DFT results

TlGaSSe, freestanding sheet | HSEsol (remark: doubtful) | ionization energy 6.13 eV
ordered GaSe0.75S0.25 in P-6m2 | PET-MAD-S 1.6+D3(BJ) (machine-learned potential) | volume per atom 23.6 Å^3/atom
Ga5BN4Sb2 in P3m1 | optB88-vdW | E_f -0.21 eV atom⁻¹
ordered AlP0.5As0.5 in P3m1, -3% [0001] uniaxial strain | PBEsol | static dielectric constant κ 11.1
GaS, sheet, +1.2% biaxial strain in its plane | HSE06@PBE | ionization energy 6.66 eV
Ge2Ga2Se5 in P-3m1 | rev-vdW-DF2 | E_f -0.35 eV atom⁻¹
Ba2Cu2PSb in P-6m2, -1% (0001) biaxial strain | PBEsol | perpendicular strain ε⊥ along the (0001) normal 0.693 %
lead sulfide in P63/mmc | MACE-MPA-0 (machine-learned potential) | volume per atom 27.6 Å^3/atom; vs measured: PbS (Fm-3m): volume 26.15 Å³/atom (diffraction)
cubic Y2O3 in Ia-3, +2.4% biaxial strain in the (001) plane | r²SCAN | mean biaxial stress (tension positive) 4.967 GPa
ordered LiCl0.75Br0.25 in Cmmm | revPBE | K0 26 GPa
BiInSe3, freestanding sheet | r²SCAN | electron affinity 5.85 eV
ordered MoS1.75Se0.25 in P3m1 | HSE06@PBE | theoretical smallest direct gap 1.886 eV
ordered Hf0.5Ti0.5Si in Pmc21, (001)-plane biaxial strain: +2%, cell clamped out of plane | PBE | theoretical band gap Eg 0.00 eV
ScIn2BN4 in P3m1 | MACE-MPA-0 (machine-learned potential) (remark: without LO-TO splitting) | highest-frequency Γ mode without LO–TO splitting 1035 cm-1
stishovite (silica) in P42/mnm, -2.4% [110] uniaxial strain | GW (G0W0@LDA) | theoretical band gap Eg 8.23 eV; vs measured: unstrained SiO2 (P42/mnm): optical gap 8.75 eV (single crystal, 290 K, optical absorption threshold)
TiPb2S6 in P-3m1 | PBE+D3(BJ) | volume per atom 21.9 Å^3/atom
BGaAlP3 in Imm2 | PBE | E_f -0.28 eV atom⁻¹
LaH2F in P6/mmm | r²SCAN | effective mass of electrons 1.52 m_0
ordered Si0.5Sn0.5 in P3m1, -1.5% (0001) biaxial strain | LDA | volume per atom 25.2 Å^3/atom
NiCuAl2 in R3m | AM05 | density of states N(E) averaged over approximately EF ± 0.2 eV 0.465 states/eV per atom
magnesium oxide in F-43m | LDA | orientationally averaged electronic relative permittivity εr,∞ 3.006 | static refractive index n(0) averaged over directions 1.734 | optical birefringence (extraordinary minus ordinary) 0.000; vs measured: MgO (fcc, Fm-3m): refractive index 1.736 (at 589 nm); MgO (phase not stated): electronic permittivity 2.95 (optical frequencies)
beta-silicon nitride, +1.2% [1-100] uniaxial strain | PBE | hole conductivity effective mass (directional harmonic mean) 1.059 m_0 | E_strain 1.479 meV/atom | uniaxial stress (+ tensile, − compressive) 3.795 GPa
ordered AlAs0.5Sb0.5 in R3m, +2.4% (10-10) biaxial strain | MACE-MPA-0+D3(BJ) (machine-learned potential) | lowest optical phonon frequency at Γ (imaginary shown as negative) 61.31 cm-1
ordered SnSe0.5Te0.5 in R-3m | PBEsol | volume per atom 28.6 Å^3/atom
BST50 in Amm2, +3% (001) biaxial strain | PBE | largest Ba–ligand distance in the first coordination shell 2.920 angstrom | perpendicular strain ε⊥ along the (001) normal -3.940 %
FeCo4 in I4/mmm, +2% strain along [100], no Poisson relaxation | PBEsol | theoretical band gap Eg 0.00 eV
cubic calcium titanate in Pm-3m | MACE-MPA-0 (machine-learned potential) | volume per atom 11.8 Å^3/atom; vs measured: CaTiO3 (Pnma): volume 11.18 Å³/atom (diffraction)
Al3B3N5As in P3m1 | revPBE (remark: doubtful) | density of states N(E) averaged over approximately EF ± 0.4 eV 0.073 states/eV per atom
Sn2SbCl in P-6m2 | r²SCAN | volume per atom 30.6 Å^3/atom
Ga2AlP3 in I-4m2, -2.4% (001) biaxial strain | PBE | perpendicular strain ε⊥ along the (001) normal 2.104 %
wurtzite indium antimonide | PBE0 (remark: doubtful: differences from other cells or methods may come from unequal k-meshes, smearings or other settings) | theoretical smallest direct gap 1.356 eV; vs measured: InSb (sphalerite, F-43m): band gap 0.18 eV (at Γ)
WSeTe in P-6m2 | revTPSS (remark: doubtful: it includes the strain energy of another functional's geometry) | E_f -0.30 eV atom⁻¹